Calculated properties

Calculations on Ge₃Hf₃Ni₂Ru (No. 38) with DFT-PBE yield a cell parameter a of 3.834 Å, a b-axis length of 11.28 Å and a lattice constant c of 6.575 Å. Calculations on CrO (chromium(II) oxide) (No. 131) (-1.6% equibiaxial strain in (001)) with DFT-PBEsol yield a largest local spin magnetic moment μ_spin of 2.969 μ_B, a strain energy of 2.094 meV per atom and an average in-plane stress (σxx + σyy)/2 (tensile > 0) of -1.709 GPa. Calculations on ScCuOTe (Pmm2) (+2% biaxial strain in the (001) plane) with DFT-HSE06 yield a calculated Eg (direct) of 0.497 eV. With DFT-r2SCAN, we obtain for Hf₂KO₆Y (No. 225) (remark: doubtful) a mh* (harmonic average over directions) of 1.285 m_e. Calculations on NbO₇ScSr₃ (No. 107) with DFT-PBEsol yield a V/N of 14.0 Å³ per atom. Calculations on MnTe (manganese telluride) (No. 63) (-1.2% uniaxial strain parallel to [010]) with DFT-PBEsol yield a V/N of 20.7 Å³ per atom. In experiments on unstrained MnTe (P63/mmc), the volume is 26.62 Å³/atom (diffraction). Calculations on NiPd (No. 129) with DFT-PBE yield an average electron speed at the Fermi level of 2.660 10⁵ m/s, a spin polarisation in the vicinity of the Fermi level of -64.15 %, a largest local spin magnetic moment μ_spin of 0.757 μ_B, a Drude plasma energy ħω_p averaged over directions of 5.722 eV, a basal-plane Drude plasma energy ħω_p of 5.958 eV and a Drude ħω_p (c-axis component) of 5.216 eV. Calculations on HfO₆Pb₂Sn (No. 25) with HSE06@PBE yield a calculated bandgap energy of 3.53 eV. Calculations on AlGa₂InO₆ (No. 146) (under +3.38% shear between [0001] and [112̄0]) with DFT-r2SCAN yield a strain energy of 3.164 meV per atom and a shear stress τ of 2.892 GPa. Calculations on CsCl-type rubidium chloride (+2.4% uniaxial strain parallel to [110]) with RPBE yield a calculated bandgap energy of 4.77 eV. When unstrained RbCl (NaCl structure, Fm-3m) is measured, the band gap is 8.35 eV. With SevenNet-0+D3(BJ) (machine-learned potential), we obtain for ZnIn₂Se₄ (zinc indium selenide) (No. 39) a V/N of 26.8 Å³ per atom. Measurements on ZnIn2Se4 (I-4) find a volume of 26.60 Å³/atom (diffraction). Calculations on Ba2BiSbO6 (C2/m) with DFT-PBE yield a V/N of 16.1 Å³ per atom. Experimentally, Ba2BiSbO6 (C2/m) has a volume of 15.54 Å³/atom (diffraction). With MACE-MPA-0 (machine-learned potential), we obtain for Mg2CdZnS4 (Cm) a K0 of 57 GPa. Calculations on AlGaIn₂O₆ (No. 187) (biaxially strained by +2% in the (0001) plane, cell otherwise fixed) with DFT-HSE06 yield a calculated Eg (direct) of 3.200 eV. With DFT-r2SCAN, we obtain for delta-TiCu (P4/mmm) (+2.4% uniaxial strain along [100]) an electronic density of states near the Fermi level (within about 0.2 eV) of 1.050 states/eV per atom, an average electron speed at the Fermi level of 4.241 10⁵ m/s, a strain energy of -2.648 meV per atom and an applied uniaxial stress (σ > 0 for tension) of -1.033 GPa. With DFT-PBEsol, we obtain for As₂Ga₃P (No. 8) (ordered variant in Cm) a density ρ of 4.957 g/cc, a mean distance to the closest neighbouring atom of 2.393 Å, a cell parameter a of 6.839 Å, a b-axis length of 11.85 Å, a lattice constant c of 6.841 Å and a conventional unit cell angle β of 109.5 °.